{"formula": "Ir2PtPdSi4", "sg": "Pm, no. 6", "case": "indium atom occupying a silicon lattice site (In_Si) (site 4 of 4), In doping level: 6.25%", "xc": "GGA-PBEsol", "a-axis lattice constant [Å]": 5.470, "unit-cell parameter b [Å]": 3.499, "lattice parameter c [Å]": 6.123, "average distance from the dopant site to its 8 nearest neighbors [Å]": 2.698, "change in cell volume per atom [%]": 1.783}
{"formula": "Si5GeN8", "sg": "I-4, no. 82", "xc": "GGA-PBEsol", "density [g/cm3]": 3.905, "average nearest-neighbor distance [Å]": 1.749, "a-axis lattice constant [Å]": 6.498, "lattice parameter c [Å]": 6.547, "average bond length from Ge to its 4 closest atoms [Å]": 1.834, "average bond length from Si to its 4 closest atoms [Å]": 1.750}
{"formula": "bcc Nb", "case": "neutral single vacancy (V_Nb), 32-atom host supercell, chemical potentials taken from the elemental phases", "xc": "ADP (force field)", "E_f [eV]": 2.62, "experimental value": "Nb (bcc, Im-3m): vacancy formation energy 2.75 eV"}
{"formula": "TaWTe4", "sg": "P-6m2", "case": "Br substituting for Te (next to 3 W), under -3% of biaxial strain in the (0001) plane, 6.25% Br", "xc": "rev-vdW-DF2", "remark": "doubtful: the cells may differ in a second way, such as a distortion that only some of them made, so their differences needn't come from the stated change", "mean density of states in a window of roughly ±0.4 eV centred on EF [states/eV per atom]": 0.515}
{"formula": "WMoN2", "sg": "P63/mmc", "case": "(11-20) surface, 7.2 Å film", "xc": "GGA-PBE", "mean density of states in a window of roughly ±0.2 eV centred on EF [states/eV per atom]": 0.586}
{"formula": "NiAs-type LaI", "case": "(11-20) face, 9.9 Å thick film", "xc": "GGA-PBE", "vacuum work function [eV]": 2.37}
{"formula": "Ge3Si11", "sg": "Cm, no. 8", "case": "neutral silicon monovacancy (V_Si) (site 9 of 11), supercell of 56 atoms, under germanium-rich conditions", "xc": "GGA-PBEsol", "E_f [eV]": 3.14}
{"formula": "Ge2Sc2Se5", "sg": "P-3m1, no. 164", "xc": "rev-vdW-DF2", "a-axis lattice constant [Å]": 3.915, "lattice parameter c [Å]": 15.92, "density [g/cm3]": 4.950, "average nearest-neighbor distance [Å]": 2.721, "average interlayer spacing [Å]": 15.92}
{"formula": "K2PbSiTe4", "sg": "C2/m, no. 12", "case": "aluminum atom occupying a silicon lattice site (Al_Si), Al doping level: 16.7%", "xc": "GGA-PBE", "mean density of states in a window of roughly ±0.4 eV centred on EF [states/eV per atom]": 0.488}
{"formula": "GaAl3As3Sb", "sg": "Cm, no. 8", "case": "(010) face, 8.1 Å thick film", "xc": "LDA", "average nearest-neighbor distance [Å]": 2.448, "height difference between the highest and lowest nuclei in the film [Å]": 7.005, "minimum interatomic distance [Å]": 2.402}
{"formula": "InAl2", "sg": "P-3m1, no. 164", "case": "(10-10) face, 13.3 Å thick film", "xc": "GGA-PBEsol", "mean density of states in a window of roughly ±0.2 eV centred on EF [states/eV per atom]": 0.434}
{"formula": "LaY2ScO6", "sg": "R3, no. 146", "case": "zirconium atom occupying an yttrium lattice site (Zr_Y) (site 2 of 2), sublattice concentration 1/6", "xc": "GGA-PBE", "a-axis lattice constant [Å]": 5.809, "lattice parameter c [Å]": 14.64, "average distance from the dopant site to its 6 nearest neighbors [Å]": 2.178, "change in cell volume per atom [%]": -1.415}
{"formula": "Al2GaP2As", "sg": "P3m1, no. 156", "xc": "GGA-PBEsol", "atomic volume [A^3/atom]": 21.1}
{"formula": "Hf2ZrTiN4", "sg": "I4/mmm", "case": "O substituting for N (next to 2 Hf, 2 Ti and 2 Zr), 1 in 16", "xc": "SevenNet-0 (machine-learned potential)", "substitution energy E_sub [eV]": -1.16}
{"formula": "InGa2As3", "sg": "P3m1", "xc": "GGA-PBEsol", "a-axis lattice constant [Å]": 4.114, "lattice parameter c [Å]": 10.11, "density [g/cm3]": 5.369, "average nearest-neighbor distance [Å]": 2.487, "minimum interatomic distance [Å]": 2.457}
{"formula": "TiGeSi", "sg": "F222", "case": "Al substituting for Ge, 1 in 12", "xc": "LDA", "mean density of states in a window of roughly ±0.4 eV centred on EF [states/eV per atom]": 0.400}
{"formula": "GeBi2Te4", "sg": "R-3m", "xc": "rVV10", "atomic volume [A^3/atom]": 33.9, "experimental value": "volume 29.61 Å³/atom (diffraction)"}
{"formula": "4H-PbI2", "sg": "P63mc, no. 186", "xc": "r2SCAN+D3(BJ)", "a-axis lattice constant [Å]": 4.582, "lattice parameter c [Å]": 14.20, "density [g/cm3]": 5.929, "average nearest-neighbor distance [Å]": 3.242, "average interlayer spacing [Å]": 7.101, "experimental value": "a = 4.56, c = 13.96 Å (4H); PbI2 (hexagonal (brucite type), P-3m1): density 6.16 g/cm³"}
{"formula": "Ta3NbSi4C8", "sg": "P3m1", "case": "neutral C vacancy (site 1 of 8), 48-atom cell, from the pure elements", "xc": "PET-MAD-S 1.6 (machine-learned potential)", "E_f [eV]": 1.26}
{"formula": "omega-phase Ti", "case": "(11-20) face, 11.3 Å thick film", "xc": "spline MEAM (force field)", "surface energy γ [J m-2]": 1.58, "experimental value": "Ti (phase not stated): mean surface energy 1.69 J/m² (at the melting point)"}
{"formula": "La2Pd4Zn3Ge3", "sg": "P6/mmm, no. 191", "xc": "PET-OMat-S (machine-learned potential)", "arithmetic mean of the Voigt and Reuss shear moduli [GPa]": 35.16, "Hill-averaged Young's modulus [GPa]": 93.37, "stiffness matrix element C11 [GPa]": 141.8, "stiffness matrix element C12 [GPa]": 61.45, "stiffness matrix element C13 [GPa]": 64.85, "stiffness matrix element C33 [GPa]": 146.9}
{"formula": "rutile-type SiO2", "case": "(100) face, 18.9 Å thick film", "xc": "LAK", "IP [eV]": 9.07, "experimental value": "SiO2 (amorphous): ionisation energy 9.4 eV"}
{"formula": "MgAl2H8", "sg": "P-3m1, no. 164", "xc": "HSEsol", "theoretical lowest direct bandgap [eV]": 6.111}
{"formula": "Ge3C", "sg": "P3m1, no. 156", "case": "(11-20) face, 9.1 Å thick film", "xc": "LDA", "vacuum work function [eV]": 4.30}